DFT results

Task: estimate the PBE result for Al2LuLaO6 (space group Pmma, orthorhombic) (Pmma-type order, 67% pairs of dissimilar atoms).
Answer: effective mass of electrons 0.83 m₀

Task: estimate the LAK result for Al12NbTaTi2 (space group Pmmm, orthorhombic).
Answer: density of states N(E) averaged over approximately E_F ± 0.4 eV 0.276 states/eV per atom

Q: What does r²SCAN give for AlCu2Co (space group P4mm, tetragonal) (remark: doubtful: it includes the strain energy of another functional's geometry)?
A: The heat of formation is -0.12 eV/atom.

Task: estimate the r2SCAN+rVV10 result for YGdO2 (space group R3m, rhombohedral) ((0001) biaxial strain, ε = +2%).
Answer: net magnetization 1.97 μ_B/atom

Task: estimate the PBEsol result for Ag2CuAl2 (space group I4/mmm).
Answer: direction-averaged Drude plasma frequency 7.292 eV, intraband plasma frequency ω_p (E ∥ ab) 7.130 eV, unscreened plasma frequency along c 7.606 eV, ρ × λ (directional average) 11.39 10⁻¹⁶ Ω m², product of resistivity and electron mean free path in the ab plane 11.71 10⁻¹⁶ Ω m² and product of resistivity and electron mean free path along the c direction 10.79 10⁻¹⁶ Ω m²

Q: What does PET-OMat-S (machine-learned potential) give for B2 AuTi (space group Pm-3m)?
A: The Voigt–Reuss–Hill shear modulus is 22.90 GPa, the aggregate Young's modulus Y (VRH) is 64.91 GPa, the elastic constant C11 is 136.7 GPa, the elastic constant C12 is 127.9 GPa, the elastic constant C44 is 56.93 GPa and the Voigt-Reuss-Hill Poisson ratio ν_VRH is 0.417.

Task: estimate the PBEsol result for L11 CoPt (space group R-3m) (no spin).
Answer: a 2.658 angstrom, unit cell dimension c 12.46 angstrom, volumetric mass density 16.59 g/cc and mean NN distance 2.583 angstrom
In the lab, CoPt (P4/mmm) shows a density of 15.5 g/cm³ (equiatomic permanent-magnet alloy).

Task: estimate the r²SCAN result for LaPO4 (space group I41/amd) (remark: without LO-TO splitting).
Answer: highest optical phonon frequency at Γ 1025 cm-1
Measurements on LaPO4 (P21/c) find a highest zone-centre phonon of 1092 cm⁻¹ (powder, 295 K, infrared absorption).

Q: What does MACE-MPA-0 (machine-learned potential) give for Fe4GeSi3 (space group R3, rhombohedral) ((0001) biaxial strain, ε = +2%)?
A: The average volume per atom is 11.6 Å3/atom.

Task: estimate the PBEsol result for Nb2TaLi3O9 (space group Cm, monoclinic).
Answer: lowest q = 0 optical phonon frequency ν_opt (minus sign if imaginary) 29.37 cm-1

Q: What does PET-OMAD-S (machine-learned potential) give for SnSi11 (space group Cm)?
A: The bulk modulus K is 82 GPa.

Task: estimate the PBE result for tetragonal CoLa2O4 (space group I4/mmm, tetragonal) (remark: doubtful).
Answer: net magnetization 0.30 μ_B/atom

Task: estimate the PBE+U result for Sn3NiSr5O12 (space group P31m, trigonal).
Answer: net magnetization 0.10 μ_B/atom

Task: estimate the PBE result for α-Zn3P2 (space group P4_2/nmc, tetragonal) ((001) biaxial strain, ε = -1.6%).
Answer: relative change in the (001) interplanar spacing 1.446 %

Q: What does B3PW91 give for Cu3TeS3Cl (space group R3m, rhombohedral) ((0001) biaxial strain, ε = +1%)?
A: The calculated lowest direct band-gap energy E_dir is 1.914 eV.

Q: What does rev-vdW-DF2 give for hexagonal graphite (C) ((0001) biaxial strain, ε = -2.4%) (remark: without LO-TO splitting)?
A: The highest optical phonon frequency at Γ is 1711 cm-1.
In experiments on unstrained C (hexagonal graphite, P63/mmc), the highest zone-centre phonon is 1588 cm⁻¹ (infrared spectroscopy).

Task: estimate the PET-OMAD-S (machine-learned potential) result for HfZrO4 (space group P21) (-1.6% biaxial strain in the (100) plane).
Answer: total energy per atom referenced to zero strain 6.720 meV/atom and average of the two in-plane principal stresses (tension taken as positive) -5.804 GPa

Task: estimate the PBEsol result for NiAs-type TiAs ((0001) biaxial strain, ε = +1.6%).
Answer: average volume per atom 17.4 Å3/atom

Q: What does r²SCAN give for AlIn2P2Sb (space group I-4m2, tetragonal) (+1.5% biaxial strain in (001), no Poisson relaxation)?
A: The lowest q = 0 optical phonon frequency ν_opt (minus sign if imaginary) is 51.11 cm-1.

Q: What does HSE06@PBE give for Ag3SiP7 (space group P2_1/m, monoclinic)?
A: The calculated energy band gap is 1.02 eV.

Task: estimate the rev-vdW-DF2 result for ZrI4 (space group P-43m, cubic).
Answer: calculated lowest direct band-gap energy E_dir 2.621 eV

Task: estimate the r2SCAN+D4+SOC result for Li2AuF5 (space group Cmcm) (remark: doubtful: it includes the strain energy of another functional's geometry).
Answer: heat of formation -2.14 eV/atom

Task: estimate the r²SCAN result for rocksalt MgO.
Answer: a 4.195 angstrom, volumetric mass density 3.626 g/cc, mean NN distance 2.097 angstrom and shortest interatomic distance involving Mg 2.097 angstrom
In the lab, it shows a = 4.213 Å (face-centred cubic) and a density of 3.57 g/cm³ (periclase).

Task: estimate the LDA result for Al2AsSb (space group P4/mmm).
Answer: density of states N(E) averaged over approximately E_F ± 0.2 eV 0.527 states/eV per atom

Q: What does PBEsol give for AuCs2F4 (space group I4/mmm, tetragonal)?
A: The a is 4.685 angstrom, the unit cell dimension c is 13.79 angstrom, the volumetric mass density is 5.911 g/cc, the mean NN distance is 2.392 angstrom and the longest center-to-vertex distance in the Au coordination polyhedron is 2.342 angstrom.

Task: estimate the PBE result for ilmenite TiCdO3 (remark: without LO-TO splitting).
Answer: highest optical phonon frequency at Γ 657 cm-1
In the lab, it shows a highest zone-centre phonon of 694 cm⁻¹ (powder, Raman spectroscopy).

Task: estimate the PBE result for magnetite (Fe3O4) (space group Fd-3m) (+2.4% uniaxial strain along [111], other dimensions held) (remark: not the ground state).
Answer: mean NN distance 1.992 angstrom, minimum first-shell distance around Fe 1.950 angstrom and longest center-to-vertex distance in the Fe coordination polyhedron 2.094 angstrom

Q: What does r²SCAN give for Ta3HfC4 (space group C2/m, monoclinic)?
A: The heat of formation is -0.87 eV/atom.

Task: estimate the PBEsol result for RbCl3 (space group I4/mmm, tetragonal).
Answer: calculated energy band gap 0.00 eV

Q: What does r2SCAN+D3(BJ) give for TaOBr3 (space group C2/m, monoclinic)?
A: The mean Ta-site bond distance (CN = 3) is 2.027 angstrom.

Q: What does PBE give for CsCl-type SiCo?
A: The density of states N(E) averaged over approximately E_F ± 0.2 eV is 0.841 states/eV per atom, the average electron speed at the Fermi level is 2.524 10⁵ m/s, the spin polarization around the Fermi energy is -57.31 % and the largest atomic spin magnetic moment is 0.592 μB.

Task: estimate the PET-OMAD-S (machine-learned potential) result for pyrite PdSe2 (uniaxially strained by -2.4% along [110]).
Answer: average volume per atom 19.3 Å3/atom
In the lab, unstrained PdSe2 (Pbca) shows a volume of 21.20 Å³/atom (diffraction).